First-principles data

ScNiAsH (space group P-6m2); r²SCAN; ρ: 6.10 g/cm3; cohesive energy: 4.32 eV atom⁻¹; electronic density of states at the Fermi level N(E_F): 0.227 per eV per atom
sodium copper zirconium selenide (NaCuZrSe3) (space group Pnma); r²SCAN; computed E_P at the smallest direct gap: 0.00 eV
CsSbSCl2 (space group Cm); r2SCAN+rVV10; V/N: 32.8 Å³ per atom
Pd-In compound PdIn4 (space group Im-3m); r2SCAN, for the best-conducting or the mean polarisation; energy of the lowest-lying plasmon mode for the most conducting or the mean polarization: 11.62 eV
actinium chloride (AcCl3) (space group P6_3/m); LDA; TDDFT absorption depth at 30.4 nm: 140.2 nm; TDDFT absorption depth at 58.4 nm: 7.4 nm; TDDFT reflectance at 30.4 nm: 0.45 %; TDDFT reflectance at 58.4 nm: 10.6 %; optical penetration depth at 30.4 nm divided by that at 58.4 nm: 19.0
BaSbO3 (space group Fm-3m); r²SCAN; computed bandgap energy: 0.97 eV [expt.: smallest direct gap 2.54 eV (breathing-distorted cubic perovskite, powder, 300 K, diffuse reflectance spectroscopy)]
Rb2Cd3InAs4 (space group Cm); r2SCAN+rVV10; V/N: 28.6 Å³ per atom
NdCdOBr3 (space group R-3m); r2SCAN+rVV10; V/N: 25.9 Å³ per atom